Simulation summary

| formula | symmetry | system | observed | theory | calculated energy band gap [eV] |
|---|---|---|---|---|---|
| Ga$_{4}$AlNP$_{4}$ | Cm | - | - | HSE06@PBE | 1.0 |
| AgAlSeS | I212121 | - | - | HSE06 | 2.7 |
| Fe2AlB2 | P4/mbm | (100) surface, 8.3 Å film | bulk Fe2AlB2 (Cmmm): band gap = 0 eV (metallic, no gap) | HSE06 | 0.0 |
| Nb$_{3}$Se$_{4}$ | P6$_{3}$/m | (0001) surface plane, 8.6 Å film | bulk Nb3Se4 (Nb3Te4 type, P63/m): band gap = 0 eV (a metal, no gap) | HSE06 | 0.0 |
| Ge$_{4}$Zn$_{2}$O$_{4}$Br$_{3}$Cl | P1 | - | - | rev-vdW-DF2 | 2.3 |
| Al$_{3}$Ta$_{2}$ | - | film with its surfaces parallel to the (100) planes, about 9 Å thick | - | PBEsol | 0.0 |
| Sn$_{2}$Pd$_{6}$Si | - | film with its surfaces parallel to the (10-10) planes, about 12 Å thick (on the ordered crystal's own axes), with Ni for the outermost Pd | - | HISS+SOC | 0.0 |
| NbSiSe | P4/nmm | - | - | HISS+SOC | 0.0 |
| ZnSn$_{2}$O$_{3}$ | Pmmn | ultrathin sheet, 1 layer | - | HSE06+D3 | 3.6 |
| HfTe | P4/nmm | ultrathin sheet, 2 layers | - | HSE06+D3(BJ) | 0.0 |
| InNa$_{4}$Br$_{5}$ | - | film with its surfaces parallel to the (100) planes, about 14 Å thick ({310} on the underlying cubic axes) | - | HISS | 3.0 |
| Si2CGe | Fmm2 | (100) surface, 7.0 Å film | - | HSE06 | 1.3 |
| GaS$_{2}$ | P-1 | - | - | HSE06+D3 | 2.2 |
| CaRuO3 | Pnma | (001) surface, 5.3 Å film | bulk CaRuO3 (Pnma): band gap = 0 eV (a metal, no gap) | PBEsol | 0.0 |
| KBr$_{3}$ | P-1 | (110) surface plane, 10.9 Å film | - | HSE12 | 3.1 |
| TiCoP | Pnma | (010) surface, 5.3 Å film | - | HSEsol | 0.0 |
| CdPdCa | Pnma | (100) surface plane, 10.8 Å film | - | HSE06 | 0.0 |
| WYN$_{2}$ | Pnma | (001) surface plane, 10.4 Å film | - | HSE06 | 0.0 |
| Pd2Ag2Al | I4/mmm | (110) surface, 8.2 Å film | - | HSE06 | 0.0 |
| Hg$_{3}$MgS$_{2}$Te$_{2}$ | Cm | - | - | LDA | 0.0 |
| CoLaC$_{2}$ | Amm2 | - | - | HSE06 | 0.0 |
| CrScAs$_{2}$ | R-3m | - | - | HSE06 | 0.0 |
| OsZr$_{4}$ | P-1 | - | - | PBEsol | 0.0 |
| PbO$_{2}$ | C2/m | (110) surface plane, 8.8 Å film | bulk PbO2 (β, P42/mnm): optical gap = 1.7 eV | r2SCAN | 0.6 |